| formula | space group | system | theory | remark | result | observed |
|---|---|---|---|---|---|---|
| ordered InSe₀.₂₅S₀.₇₅ | Cm, No. 8 | - | PET-OMAD-S+D3(BJ) (machine-learned potential) | - | atomic volume 25.4 Å³ per atom | - |
| Ag₃Sb | Pmmn, No. 59 | +2.25% biaxial strain in the (010) plane | vdW-DF-cx | without LO-TO splitting | maximum zone-center phonon frequency (no LO-TO splitting) 156 cm⁻¹ | - |
| aluminum chloride | R3̄, No. 148 | at 3 GPa | CHGNet 0.3.0+D3(BJ) (machine-learned potential) | - | atomic volume 19.6 Å³ per atom | AlCl3 (C2/m) at ambient pressure: volume 22.09 Å³/atom (diffraction) |
| HfFe₄Si₃ | P4/mmm, No. 123 | -2% biaxial strain in the (001) plane | PBEsol+DMFT | - | largest paramagnetic-state d-shell local moment at long times 0.125 μB; largest instantaneous d-electron local moment 1.588 μB; quasiparticle mass enhancement 1.328 | - |
| PdTeO₃ | P2₁/m, No. 11 | -0.5% biaxial strain in the (001) plane | r²SCAN+rVV10 | - | atomic volume 15.0 Å³ per atom | - |
| ordered Sr₁.₅Ca₀.₅Ga | P4/mmm, No. 123 | - | hybrid DFT (HSE06) | - | formation energy from the elements -0.23 eV atom⁻¹ | - |
| SnLa₂MgO₆ | R3̄, No. 148 | - | hybrid DFT (HSE06) | - | formation energy from the elements -2.87 eV atom⁻¹ | - |
| CaNaRb₂F₆ | Fm3̄m, No. 225 | - | DFT (r2SCAN) | - | unit-cell edge length a 8.849 Å; ρ 3.336 g/cm3; mean nearest-neighbour distance 2.393 Å; smallest first-neighbour distance of sodium 2.217 Å; longest Na–neighbour distance in the first coordination sphere 2.217 Å | - |
| ordered Ta₀.₅Nb₀.₅B₂ | Pmmm, No. 47 | 1 + 1 superlattice | AM05 | - | density of states within about 0.4 eV of the Fermi energy 0.320 states/eV per atom; directionally averaged bare plasma frequency 8.561 eV; orientationally averaged ρλ figure of merit 6.085 10⁻¹⁶ Ω m² | - |
| Sc3FeO | Pm-3m | - | DFT-PBEsol | - | atomic volume 15.7 Å³ per atom | - |
| NbAsP | P4/nmm, No. 129 | - | DFT-PBEsol | - | ρ 6.961 g/cm3; mean nearest-neighbour distance 2.591 Å; unit-cell edge length a 3.515 Å; lattice parameter c 7.675 Å; ⟨d_NN⟩ (Nb site, 9-fold coordination) 2.664 Å | - |
| Mg₂BN₂Cl | C2/c, No. 15 | - | B3LYP | - | elastic-constant Debye temperature T_D 498.1 K | - |
| RhNaCs₂F₆ | Fm3̄m, No. 225 | +3% biaxial strain in the (001) plane | DFT (LDA) | - | atomic volume 15.9 Å³ per atom | - |
| InCu₂ | Cmcm, No. 63 | - | DFT (LDA) | - | density of states within about 0.2 eV of the Fermi energy 0.279 states/eV per atom | - |
| ordered Sn₀.₁Si₀.₄Ge₀.₅ | R3m, No. 160 | - | hybrid DFT (HSE06) | - | formation energy from the elements 0.06 eV atom⁻¹ | - |
| aluminum nitride | P4₂/mnm, No. 136 | +1.5% uniaxial strain along [110] | DFT (r2SCAN) | - | E_strain 2.273 meV atom⁻¹; stress along the uniaxial loading direction (positive for tension) 4.730 GPa | - |